Calculated properties

At the r²SCAN level, KBa$_{3}$GeSe$_{3}$ [I$\bar{4}$3m, cubic] shows a shear modulus of elasticity of 14 GPa and a Young's modulus of 35 GPa.
According to r²SCAN+rVV10, K$_{5}$TlBi$_{4}$S$_{10}$ [R$\bar{3}$m, rhombohedral] has a density of 4.89 g/cm³, an energy relative to the most stable decomposition products of 11 meV/atom and an energy of cohesion of 3.30 eV/atom.
At the HSE06 level, Ga2AlRhO6 [P21/m] (carriers: electrons) (remark: or more) shows a m$_{e}$* (HSE06, heaviest direction) of 50 m_0.
At the r²SCAN+U+rVV10 level, CoCrO4 [R-3] shows a density of 2.97 g/cm³ and an energy relative to the most stable decomposition products of 119 meV/atom. In experiments on CoCrO4 (phase not stated), the density is 4 g/cm³ (298 K).
At the r²SCANh level, CuMg$_{31}$Ti$_{7}$NbN$_{32}$ [P1, triclinic] shows a formation energy per atom of -1.1 eV/atom.
According to r²SCAN, Na2CdGeO4 [Pc] has a shear modulus of elasticity of 23 GPa and a Young's modulus of 63 GPa.
According to r²SCAN, CuV$_{4}$O$_{10}$ [C2/m, monoclinic] (remark: the magnetic order is undecided) has a net spin moment of 0.0 μB per atom.
At the HSE06 level, Ca$_{3}$(BO$_{3}$)As [P6$_{3}$/mmc, hexagonal] shows a calculated band gap of 3.1 eV.
According to the study of adsorption in HSE06+D4 (starting from r²SCAN's structures), the (011) surface of SrCu2O4 [Fmmm] has an adsorption energy E$_{ads}$ of OH calculated using HSE06 with the D4 dispersion correction of 2.04 eV.
According to r²SCAN, Dy$_{8}$Si$_{8}$O$_{27}$ [P2/m, monoclinic] has a shear modulus of elasticity of 62 GPa and a Young's modulus of 164 GPa.
At the r²SCAN+rVV10 level, D022 TaAl$_{3}$ [I4/mmm, tetragonal] shows a V/N of 16 Å³ per atom. When it is measured, the volume is 15.75 Å³/atom (293 K, diffraction).
According to the study of a molecule's splitting in DFT (r²SCAN, on a path from the gas that only a learned potential relaxed), the (0001) surface of CoNi3 [P63/mmc] (remark: on (0001)) has a ΔE‡_diss from H$_{2}$S(g) (r²SCAN) of 0.00 eV.
At the OFR2 level, TaNiPd [P4/nmm] shows a net spin moment of 0.0 μB per atom.
According to r²SCAN, KCuIr2O6 [P-31m] has a density of 6.37 g/cm³, an energy relative to the most stable decomposition products of 94 meV/atom, an energy of cohesion of 4.56 eV/atom and a D(E$_{F}$) of 0.36 per eV per atom.
At the r²SCAN level, NbN [P$\bar{6}$2m, hexagonal] shows a density of 7.75 g/cm³, an energy relative to the most stable decomposition products of -103 meV/atom, an energy of cohesion of 6.95 eV/atom and a D(E$_{F}$) of 0.12 per eV per atom. Experimentally, NbN (NaCl type, Fm-3m) has a cohesive energy of 7.405 eV per atom. Experimentally, NbN (hexagonal) has a density of 8.43 g/cm³.
At the r²SCAN+rVV10 level, Mg$_{2}$ZnO$_{3}$ [Pnma, orthorhombic] shows a net spin moment of 0.0 μB per atom.
According to r²SCAN, Be$_{2}$PN$_{3}$ [Cmc2$_{1}$, orthorhombic] has a calculated band gap of 5.5 eV.
According to r²SCAN, NbSi [Pnma, orthorhombic] has a formation energy per atom of -0.6 eV/atom.
At the r²SCAN level, the Na$_{15}$Mg$_{4}$Al$_{7}$Sn$_{4}$O$_{30}$ (010) surface [C2, monoclinic] (remark: may be polar) shows a γ$_{surf}$ of 1.5 J/m^2.
According to r²SCAN, LiCa4B3N6 [Im-3m] has a net spin moment of 0.0 μB per atom.
According to r²SCAN+rVV10, HgSn(BO$_{3}$)$_{2}$ [R$\bar{3}$, rhombohedral] has a net spin moment of 0.0 μB per atom.
According to r²SCAN, Y2PaRu [Pnma] has a net spin moment of 0.3 μB per atom.
At the HSE06 level, La$_{5}$YTi$_{6}$Sb$_{6}$O$_{36}$ [C2, monoclinic] shows a density of 5.48 g/cm³ and an energy relative to the most stable decomposition products of 6 meV/atom.
According to HSE06, Rb$_{6}$Ta$_{5}$V$_{5}$O$_{28}$ [Pm, monoclinic] has a calculated band gap of 3.3 eV.